1. Ag$_3$PO$_4$ in P$\bar{4}$3n: DFT (PBE) ΔE$_f$ -1.04 eV atom⁻¹; vs lab value: formation enthalpy -1005 kJ/mol, or -1.302 eV/atom (298 K)
2. Bi2InO2F5 in Cm: r2SCAN+rVV10 magnetization M 0.00 μ_B/atom
3. VNiAs in P$\bar{6}$2m: r2SCAN meta-GGA calculated energy gap 0.00 eV
4. LaPt$_2$Si in Pnma: r2SCAN meta-GGA crystal density 12.05 g/cc, ΔE vs. competing phases 84 meV per atom, cohesion energy 6.14 eV atom⁻¹, total DOS at the Fermi energy 0.29 per eV per atom
5. RhGeAs in Pmn21: r2SCAN+rVV10 ΔE$_f$ -0.44 eV atom⁻¹
6. LaAu4Sb2 in R-3m: r2SCAN meta-GGA crystal density 11.89 g/cc, ΔE vs. competing phases 100 meV per atom, cohesion energy 3.67 eV atom⁻¹, total DOS at the Fermi energy 0.28 per eV per atom
7. LiMgBe2H7 in C2: r2SCAN meta-GGA crystal density 1.00 g/cc, ΔE vs. competing phases 8 meV per atom, cohesion energy 2.69 eV atom⁻¹
8. La$_2$CAs in I$\bar{4}$2d: r2SCAN meta-GGA magnetization M 0.00 μ_B/atom
9. half-Heusler YPtSb, start: r²SCAN: GW (G₀W₀@r2SCAN) calculated energy gap 0.61 eV; vs lab value: band gap 0.16 eV (high-temperature resistivity)
10. CdHfF$_6$ in R$\bar{3}$: r2SCAN+U ΔE$_f$ -3.48 eV atom⁻¹
11. NSe$_2$Cl$_3$ in P$\bar{1}$: r2SCAN+D4 crystal density 3.07 g/cc, ΔE vs. competing phases 266 meV per atom
12. monoclinic KClO$_3$ in P2$_1$/m: HSE06 hybrid DFT calculated E$_g$^dir 7.36 eV, crystal density 2.24 g/cc, ΔE vs. competing phases 145 meV per atom; vs lab value: band gap 8.0 eV (reflection and photoemission yield spectra), density 2.32 g/cm³ (monoclinic)